Cs3MnCl5 (I4/mcm): theory against experiment

Lattice constant a. Experiment gives 9.21 Å (Cs3CoCl5 type, X-ray diffraction), 9.214 Å (Cs3CoCl5 type) and 9.175 Å (single crystal, 298 K, single-crystal X-ray diffraction). Calculations give 9.242 Å with r2SCAN.

Density. Measurements give 3.3 g/cm³ (Cs3CoCl5 type, X-ray density). Calculations give 3.46 g/cm³ with r²SCAN+rVV10, 3.13 g/cm³ with PBE, 3.28 g/cm³ with r²SCAN+U, 3.44 g/cm³ with r²SCAN+U+rVV10 and 3.299 g/cm³ with r2SCAN.

Lattice constant c. Experiment gives 14.97 Å (Cs3CoCl5 type, X-ray diffraction). Calculations give 14.87 Å with r2SCAN.